As measured, ThCl4 (I41/amd) has a cohesive energy of 4.75 eV per atom (heats of formation). As measured, ThCl4 (orthorhombic) has a density of 4.59 g/cm³. With r2SCAN+rVV10, we obtain for tetragonal thorium chloride (ThCl₄) (No. 97) a theoretical density of 4.95 g cm⁻³, an E_hull (compound itself excluded from the hull) of 117 meV per atom and an atomisation energy per atom of 4.79 eV/atom.
Calculations on Co3Pt4Cu (P4/mmm) with r²SCAN yield a theoretical density of 15.85 g cm⁻³, an E_hull (compound itself excluded from the hull) of 1 meV per atom, an atomisation energy per atom of 5.25 eV/atom and a N(EF) of 0.65 per eV per atom.
With GGA-PBE, we obtain for trigonal ytterbium magnesium antimonide (YbMg₂Sb₂) (No. 164) a theoretical density of 5.46 g cm⁻³, an E_hull (compound itself excluded from the hull) of -84 meV per atom, an atomisation energy per atom of 2.70 eV/atom and a N(EF) of 0.26 per eV per atom.
Calculations on tetragonal magnesium nickel fluoride (MgNi₂F₆) (No. 136) with r2SCAN+rVV10 yield a theoretical density of 4.34 g cm⁻³, an E_hull (compound itself excluded from the hull) of 4 meV per atom and an atomisation energy per atom of 4.69 eV/atom.
With GGA-PBE, we obtain for tetragonal As2 Ca5 Sb1 (No. 140) a theoretical density of 3.45 g cm⁻³, an E_hull (compound itself excluded from the hull) of -9 meV per atom and an atomisation energy per atom of 3.36 eV/atom.
In experiments on CdGa2S4 (I-4), the density is 3.97 g/cm³ (tetragonal chalcopyrite type, directly measured). Calculations on cadmium thiogallate (CdGa₂S₄) with r2SCAN+rVV10 yield a theoretical density of 4.03 g cm⁻³, an E_hull (compound itself excluded from the hull) of -30 meV per atom and an atomisation energy per atom of 3.66 eV/atom.
Measurements on In11Sn5.5S22 (alloy) find a density of 4.99 g/cm³ (single crystal, monoclinic, a = 1563.6 pm cell, X-ray). Calculations on cubic indium tin sulfide (In₂SnS₄) (No. 227) with r²SCAN yield a theoretical density of 4.40 g cm⁻³, an E_hull (compound itself excluded from the hull) of 106 meV per atom and an atomisation energy per atom of 3.42 eV/atom.
Calculations on monoclinic cesium gallium selenide (Cs₂Ga₂Se₅) (No. 15) with GGA-PBE yield a theoretical density of 4.09 g cm⁻³, an E_hull (compound itself excluded from the hull) of -5 meV per atom and an atomisation energy per atom of 3.09 eV/atom.
Calculations on orthorhombic strontium manganese oxide (Sr₅Mn₂O₉) (No. 44) with r2SCAN+U yield a theoretical density of 5.15 g cm⁻³ and an E_hull (compound itself excluded from the hull) of 97 meV per atom.
Calculations on orthorhombic H1 Li1 Se1 (No. 40) with GGA-PBE yield a theoretical density of 2.57 g cm⁻³, an E_hull (compound itself excluded from the hull) of -9 meV per atom and an atomisation energy per atom of 2.81 eV/atom.
Calculations on NaAg4As2 (R-3m) with r²SCAN yield a theoretical density of 7.11 g cm⁻³, an atomisation energy per atom of 2.70 eV/atom and a N(EF) of 0.28 per eV per atom.
Calculations on Ba2NiPoO6 (C2/m) with r2SCAN+U yield a theoretical density of 7.16 g cm⁻³ and an E_hull (compound itself excluded from the hull) of 16 meV per atom.
Calculations on tetragonal mercury manganese sulfide (HgMnS₂) (No. 122) with r2SCAN+rVV10 yield a theoretical density of 5.74 g cm⁻³, an E_hull (compound itself excluded from the hull) of 24 meV per atom and an atomisation energy per atom of 3.24 eV/atom.
Experiment gives MgCl2 (hexagonal, R-3m) a density of 2320 kg/m³, or 2.32 g/cm³ (298 K). With vdW-DF-cx, we obtain for MgCl2 (Cmce) a theoretical density of 2.28 g cm⁻³.
Calculations on rhombohedral magnesium iron tungsten oxide (Mg₂FeWO₆) (No. 155) with r2SCAN+U yield a theoretical density of 5.90 g cm⁻³ and an E_hull (compound itself excluded from the hull) of 111 meV per atom.
Measurements on Sc2O3 (Ia-3) find a density of 3.9 g/cm³ and a cohesive energy of 7.03 eV per atom (with the zero-point motion left in, extrapolated to 0 K, from enthalpies of formation and atomisation). With GGA-PBE, we obtain for orthorhombic scandium oxide (Sc₂O₃) (No. 60) a theoretical density of 3.98 g cm⁻³, an E_hull (compound itself excluded from the hull) of 77 meV per atom and an atomisation energy per atom of 6.99 eV/atom.